Simulation summary

Compound & Space group & System & Method & Remark & Calculated bandgap [eV] & measured \\
\hline
TiVZn$_6$ & P4/mmm & - & LDA & - & 0.00 & - \\
InAlO$_3$ & R32 & - & PBE & - & 2.57 & - \\
GeBi2Te4 & R3m & sheet, 2 layers & rSCAN & doubtful: so small a gap may close between the k-points & 0.04 & bulk GeBi2Te4 (alloy, R-3m): band gap 0.18 eV (10 K, photon-energy-dependent ARPES) \\
SbBr$_3$ & R$\bar{3}$ & 2D form, number of layers: 1 & PBE0@PBE & - & 4.57 & - \\